Calculated properties

ordered Mg0.5Zn0.5S0.5Se0.5 (P3m1), biaxially strained by -1% in the (0001) plane by WC -> energy relative to the unstrained cell 1.398 meV/atom, mean in-plane stress, positive in tension -0.988 GPa
TaTiC (R3m) by r2SCAN -> volume 13.6 Å³/atom
rhombohedral Sb (R-3m), biaxially strained by -0.75% in the (10-10) plane by PBEsol (remark: doubtful: the k-mesh, or the interpolation on it, may be too coarse) -> density of states within about 0.2 eV of the Fermi level 0.088 states/eV per atom
wurtzite MgSe (P63mc) by HSE06@PBE -> calculated smallest direct gap 3.566 eV [measured: MgSe (zincblende, F-43m): band gap 4.0 eV]
rock-salt LaS (Fm-3m) by r2SCAN -> electron-phonon coupling constant λ 0.428, electrons' mean free path at 300 K 6.471 nm
Cs2AgAsBr6 (Fm-3m) by PET-OMAD-S (machine-learned potential) -> volume 31.7 Å³/atom
NaNCSe (R3m) by PBE0 -> calculated smallest direct gap 5.185 eV
ordered In0.5Al0.5P0.5Sb0.5 (P3m1), in the unit cell of InAlAsSb by PBEsol -> calculated band gap 0.00 eV
RuWGe2 (Fm-3m) by r2SCAN (remark: without LO-TO splitting) -> highest zone-center phonon 206 cm-1
AlLaGe (I4_1md), biaxially strained by +1.2% in the (001) plane by revPBE+D3(BJ) (remark: doubtful) -> density of states within about 0.2 eV of the Fermi level 0.201 states/eV per atom
NaSbF6 (Fm-3m) by r2SCAN -> volume 17.7 Å³/atom [measured: volume 17.13 Å³/atom (diffraction)]
ordered Si0.5Sn0.5 (P6_3mc) by PET-OMAD-S (machine-learned potential) -> volume 26.9 Å³/atom
ZnBaSbF (P4/nmm) by PBEsol -> density 6.123 g/cm³, mean distance to the nearest neighbour 2.684 Å, lattice constant a 4.403 Å, lattice constant c 9.611 Å, mean distance from the Ba site to its 4 nearest neighbours 2.640 Å [measured: a = 4.438, c = 9.779 Å (293 K, diffraction)]
GaInScN3 (P3m1), biaxially strained by +0.75% in the (0001) plane by PBEsol (remark: doubtful) -> strain normal to the (0001) plane -0.382 %
cubic BiLi3 by GW (G₀W₀@PBE) -> calculated band gap 0.90 eV [measured: band gap 0.7 eV (thermal gap)]
NaNCO (R3m), pressurized to 8 GPa by GW (G₀W₀@PBE) -> calculated band gap 7.86 eV